Calculated properties

## Cd2CsCl5 in P-3m1
HSEsol results
theoretical minimum vertical gap between the valence and conduction bands: 4.18 eV
crystal density: 3.91 g cm⁻³
ΔE vs. competing phases: 12 meV/atom

## Ti3Fe3Mn2O12 in P1
r2SCAN+U results
theoretical minimum vertical gap between the valence and conduction bands: 1.05 eV

## Mg2InSbN4 in Pmn21
HSE results
theoretical minimum vertical gap between the valence and conduction bands: 2.24 eV

## TaAgK2Se4 in Fddd
HSE results
theoretical minimum vertical gap between the valence and conduction bands: 2.85 eV

## ordered BaZr0.75Ti0.25O3 in Im-3m
HSE results
theoretical minimum vertical gap between the valence and conduction bands: 4.23 eV
crystal density: 6.22 g cm⁻³
ΔE vs. competing phases: 10 meV/atom

## Sr3V2P2O6 in C2/m
r2SCAN+U results
theoretical minimum vertical gap between the valence and conduction bands: 0.82 eV

## Pt3Cs2S4 in Fmmm
HSEsol results
theoretical minimum vertical gap between the valence and conduction bands: 2.79 eV
theoretical Eg (with SOC): 2.59 eV
crystal density: 6.82 g cm⁻³
ΔE vs. competing phases: -40 meV/atom

## TaNa2CsS4 in Ama2
HSE results
theoretical minimum vertical gap between the valence and conduction bands: 3.83 eV

## KFeF4 in Cmc21
GGA-PBE results
theoretical minimum vertical gap between the valence and conduction bands: 1.64 eV

## ZnBa2S3 in Cmcm
HSEsol results
theoretical minimum vertical gap between the valence and conduction bands: 3.02 eV
crystal density: 4.27 g cm⁻³
ΔE vs. competing phases: 72 meV/atom
experimental value: ZnBa2S3 (Pnma): band gap 3.18 eV (powder, optical absorption spectrum); ZnBa2S3 (orthorhombic, Pnma): density 4.5 g/cm³ (experimental)

## TaI3Br in P-1
HSE results
theoretical minimum vertical gap between the valence and conduction bands: 1.67 eV
theoretical Eg (with SOC): 1.41 eV

## VCrSr2O6 in Fm-3m
HSE results
theoretical minimum vertical gap between the valence and conduction bands: 2.24 eV
crystal density: 5.54 g cm⁻³

## NaKSO4 in I-4
r²SCAN results
theoretical minimum vertical gap between the valence and conduction bands: 5.99 eV

## TaI3Br2 in Pmmn
HSE results
theoretical minimum vertical gap between the valence and conduction bands: 2.86 eV

## SrGa2Se4 in Cccm
HSE results
theoretical minimum vertical gap between the valence and conduction bands: 2.89 eV

## antiperovskite K3OI
HSE results
theoretical minimum vertical gap between the valence and conduction bands: 2.37 eV